First-principles data

Calculations on the (100) Ca3Pt4Si4 surface in Immm, orthorhombic (terminated by Ca3Pt4Si4 over Ca3Pt4Si4) with r2SCAN yield a vacuum work function of 3.90 eV. Calculations on the (10-11) Al7C3N3 surface in P6_3mc, hexagonal (terminated by Al over N) with r2SCAN yield a vacuum work function of 3.80 eV. With r2SCAN, we obtain for the (100) surface of ScCu2Al in Fm-3m (ending in half a plane of Cu over ScAl) a vacuum work function of 4.16 eV. With r2SCAN, we obtain for the (10-11) NbAu2 surface in P6/mmm, hexagonal (terminated by Au over Nb) a vacuum work function of 4.71 eV. Calculations on the (10-11) surface of Zr5CN4 in R-3m (ending in half a plane of Zr over N, Zr, N, Zr and C) with r2SCAN yield a vacuum work function of 3.53 eV. With r2SCAN, we obtain for the (100) surface of Gd2Mo2C3 in C2/m (ending in half a plane of C over Gd) a vacuum work function of 4.03 eV. With r2SCAN, we obtain for the (10-12) ZrCuGa surface in P6_3/mmc, hexagonal (terminated by CuGa over 2 Zr) a vacuum work function of 3.92 eV. Calculations on the (110) D8m pentatungsten trisilicide surface (terminated by 2 W over Si) with r2SCAN yield a vacuum work function of 4.62 eV. With r2SCAN, we obtain for the (101) surface of NdMgSn in I4/mmm (ending in half a plane of Mg over Nd) a vacuum work function of 3.03 eV. With r2SCAN, we obtain for the (100) surface of Y6In2N in Fm-3m (ending in Y2In2 over Y4N) a vacuum work function of 3.00 eV. Calculations on the (0001) Zr5CoSb3 surface in P6_3/mcm, hexagonal (terminated by Zr2Co over Zr3Sb3) with r2SCAN yield a vacuum work function of 3.31 eV. With r2SCAN, we obtain for the (001) surface of CaPdAl in Pbcm (ending in Al over CaPd) a vacuum work function of 3.92 eV. Calculations on the (100) Ba2CaReO6 surface in P-1, triclinic (terminated by BaO2 over O) with r2SCAN yield a vacuum work function of 2.55 eV. With r2SCAN, we obtain for the (010) surface of Co2AlB2 in Cmmm (ending in Al over Co) a vacuum work function of 4.64 eV. Calculations on the (010) Ti4NiC2 surface in Cmcm, orthorhombic (terminated by Ti over Ni) with r2SCAN yield a vacuum work function of 3.50 eV. Calculations on the (100) ruthenium monosilicide surface in C2/m, monoclinic (terminated by RuSi over RuSi) with r2SCAN yield a vacuum work function of 4.91 eV. Calculations on the (11-20) Sc8Se surface in P-62m, hexagonal (terminated by Sc over Sc2Se) with r2SCAN yield a vacuum work function of 3.46 eV. With r2SCAN, we obtain for the (102) Sc2PdAg surface in P4/mmm, tetragonal (terminated by Sc2PdAg over Sc2PdAg) a vacuum work function of 3.55 eV. With r2SCAN, we obtain for the (10-11) Ta5Al3C surface in P6_3/mcm, hexagonal (terminated by a half-occupied layer of TaAl over Ta2C) a vacuum work function of 4.09 eV. Calculations on the (001) ThCr2Si2-type CeIr2Si2 surface (terminated by Si over 2 Ir) with r2SCAN yield a vacuum work function of 4.66 eV. Calculations on the (021) FeCo6Al5 surface in Cmmm, orthorhombic (terminated by a half-occupied layer of Al over Co, Al, Co, Al, Co and Fe) with r2SCAN yield a vacuum work function of 4.35 eV. Calculations on the (100) niobium tetratelluride surface in P4/ncc, tetragonal (terminated by 2 Te over Te) with r2SCAN+rVV10 yield a vacuum work function of 3.91 eV. With r2SCAN, we obtain for the (131) ErNiSi3 surface in Cmmm, orthorhombic (terminated by NiSi3 over 2 Er) a vacuum work function of 4.08 eV. With r2SCAN, we obtain for the (100) Y2Cr2Si2C surface in C2/m, monoclinic (terminated by Si over Cr) a vacuum work function of 4.37 eV. Calculations on the (110) LiRhGa2 surface in Fm-3m, cubic (terminated by LiRhGa2 over LiRhGa2) with r2SCAN yield a vacuum work function of 3.86 eV. Calculations on the (011) MnV3(PO4)4 surface in Pm, monoclinic (terminated by O over O, P, 2 O and Mn) with r2SCAN yield a vacuum work function of 6.45 eV. Calculations on the (100) Nd3Cu4Ge4 surface in Immm, orthorhombic (terminated by Nd3Cu4Ge4 over Nd3Cu4Ge4) with r2SCAN yield a vacuum work function of 3.88 eV. Calculations on the (101) surface of TaNbSi2As2 in P4mm (ending in half a plane of As over As) with r2SCAN yield a vacuum work function of 4.88 eV. Calculations on the (11-21) La3Ga5TaO14 surface in P321, trigonal (terminated by O over GaO2) with r2SCAN yield a vacuum work function of 4.60 eV. With r2SCAN, we obtain for the (10-10) YNi3Al9 surface in R32, rhombohedral (terminated by Al over Y2Ni6Al16) a vacuum work function of 4.41 eV. With r2SCAN+rVV10, we obtain for the (0001) tantalum(IV) sulfide surface in R-3m, rhombohedral (terminated by S over Ta) a vacuum work function of 5.19 eV. In the lab, TaS2 (P63/mmc) shows a work function of 5.6 eV. Calculations on the (101) surface of Zr2NiPdCu2In2 in P-4m2 (ending in 2 Cu over 2 Zr) with r2SCAN yield a vacuum work function of 4.34 eV.